First-principles data

crystal; space group; system; method; remark; result; experimental value
monoclinic Cd4P6ICl; #5; -; PBEsol; doubtful: differences from other cells or methods may come from unequal k-meshes, smearings or other settings; "relative permittivity ε_r (electronic contribution, averaged over directions) 9.993; static refractive index n(0) averaged over directions 3.161"; -
monoclinic WMoS3Se; #8; -; PBE+D3(BJ); -; ΔE_f -0.90 eV atom⁻¹; -
rhombohedral GeSb2Se4; #160; nanosheet, 1-layer; LDA; doubtful; ionization potential 5.00 eV; -
monoclinic Na2ZnGeO4; #12; substitutional gallium on the zinc site, 1 out of 4; PBE; -; "lattice parameter a 10.98 Å; b-axis lattice constant 3.058 Å; unit-cell edge length c 5.325 Å; average bond length at the dopant site (6 nearest neighbors) 2.060 Å; volume change per atom 1.863 %"; -
orthorhombic SiO2; #33; (0 1 0)-oriented surface, film thickness 14.1 Å; PBE; -; ionization potential 8.00 eV; SiO2 (amorphous): ionisation energy = 9.4 eV
cubic Mn2Co21B6; #225; neutral manganese self-interstitial, vs. pure elements, 29 atoms/cell; MACE-MPA-0 (machine-learned potential); -; E_f 0.74 eV; -
monoclinic MgZnCl4; #10; -; PBEsol+D3(BJ); -; hole effective mass (harmonic mean over directions) 1.396 m0; -
orthorhombic TiIrO4; #65; (0 1 0)-oriented surface, film thickness 9.8 Å; PBE; -; electron work function 5.86 eV; -
tetragonal Sb2O2BrI; #99; nanosheet, N = 2 layers; GLLB-SC; doubtful; hole effective mass (harmonic mean over directions) 0.706 m0; -
monoclinic GeSiO4; #14; neutral germanium monovacancy, calculated in a cell of 36 atoms; PBE; doubtful: the moment doesn't fit the electron count, so bands are partly filled on this k-mesh; "net μ_spin per cell 3.511 μ_B; largest on-site spin moment 0.398 μ_B"; -
fluorite-type SrF2; -; -; LDA; -; ΔE_f -4.18 eV atom⁻¹; formation enthalpy = -1214.6 kJ/mol (298 K)
MnP-type NiSi; -; (0 0 1)-oriented surface, film thickness 11.2 Å; vdW-DF-C09; -; electronic DOS in a window of about ±0.2 eV centered on the Fermi energy 0.385 states/eV per atom; -
hexagonal TiSiC2; #186; (10-10)-oriented surface, film thickness 8.3 Å; PBE; -; surface energy γ 1.75 J/m²; -
monoclinic Ni8GeSi3; #6; substitutional cobalt on the nickel site (site 5 of 8), 1 out of 16; r²SCAN+rVV10; -; electronic DOS in a window of about ±0.4 eV centered on the Fermi energy 0.414 states/eV per atom; -
orthorhombic TaNbC2; #51; neutral carbon monovacancy (next to 4 Nb and 2 Ta), calculated in a cell of 32 atoms; PBEsol; -; "mean outward NN displacement Δr around the defect 0.070 Å; max. displacement of host atoms 0.110 Å"; -
trigonal GaAl5N6; #157; substitutional silicon on the nitrogen site (site 2 of 3), 1 out of 18; r2SCAN; -; "net μ_spin per cell 0.999 μ_B; largest on-site spin moment 0.220 μ_B"; -
monoclinic Ta6Mo; #12; (0 0 1)-oriented surface, film thickness 21.7 Å; r2SCAN; doubtful: it includes the strain energy of another functional's geometry; surface energy γ 2.96 J/m²; -
trigonal InGa7Se8; #156; neutral indium-on-gallium antisite defect (site 7 of 7), vs. pure elements, 48 atoms/cell; LDA; doubtful: it includes the strain energy of another functional's geometry; E_f 0.14 eV; -
tetragonal HfZr3O8; #121; -; PBEsol; -; static dielectric constant 51.9; -
orthorhombic HgZn4Se4Te; #44; (1 0 0)-oriented surface, film thickness 4.2 Å; PBE; -; "mean nearest-neighbour (NN) spacing 2.451 Å; slab thickness between the outermost nuclei 2.894 Å; closest atom–atom distance 2.393 Å"; -
rhombohedral Co5Os; #155; -; optB88-vdW; doubtful: it includes the strain energy of another functional's geometry; ΔE_f 0.08 eV atom⁻¹; -
trigonal Ca2NH; #164; (10-10)-oriented surface, film thickness 6.0 Å; vdW-DF-C09; -; ionization potential 3.28 eV; -
rhombohedral NaSbSe2; #166; substitutional phosphorus on the selenium site, 1 out of 32; r2SCAN; doubtful: the cells may differ in a second way, such as a distortion that only some of them made, so their differences needn't come from the stated change; theoretical width of the largest electronic gap close to E_F 0.989 eV; undoped NaSbSe2 (Fm-3m): band gap = 1.3 eV (298 K, approximate)
NiCu2Li; P4/mmm; -; PBE; -; electronic DOS in a window of about ±0.4 eV centered on the Fermi energy 0.462 states/eV per atom; -
Ti2N2O; Cc; -; PBE+U; -; theoretical lowest direct band-gap energy E_dir 1.753 eV; -
rhombohedral Li2Ag4SnGe; #166; neutral silver-on-germanium antisite defect, calculated in a cell of 32 atoms; PBEsol; -; "mean outward NN displacement Δr around the defect 0.055 Å; max. displacement of host atoms 0.075 Å"; -
fcc Cu; -; substitutional cobalt atom, 1 out of 27; PBE; -; "lattice parameter a 3.631 Å; average bond length at the dopant site (12 nearest neighbors) 2.555 Å; volume change per atom -0.313 %"; -
orthorhombic InAl2P3; #36; -; PBE; -; ΔE_f -0.50 eV atom⁻¹; -
cubic perovskite RbCdCl3; -; -; MACE-MPA-0 (machine-learned potential); -; cell volume per atom 29.7 Å^3/atom; RbCdCl3 (Pnma): volume = 26.90 Å³/atom (diffraction)
trigonal GaAlN2; #156; -; HSE06@PBE; -; theoretical lowest direct band-gap energy E_dir 4.287 eV; -
hexagonal Ag3Cd; #194; neutral silver monovacancy, calculated in a cell of 24 atoms; r2SCAN; -; "mean outward NN displacement Δr around the defect -0.036 Å; max. displacement of host atoms 0.115 Å"; -
Ge-I; -; -; LDA; -; "shear modulus (VRH average) 54.96 GPa; E_Hill 131.6 GPa; second-order elastic constant C11 127.3 GPa; second-order elastic constant C12 45.14 GPa; second-order elastic constant C44 66.76 GPa; Poisson's ratio (Hill) 0.198"; shear modulus = 55 GPa (polycrystal, 298 K), Young's modulus = 133 GPa (single crystal, 298 K, whisker, along its axis), C11 = 129 GPa (diamond), C12 = 48.23 GPa (single crystal, 298 K), C44 = 66.799 GPa (diamond, single crystal, 298 K), Poisson's ratio = 0.278 (close to -s12/s11, cube-axis value)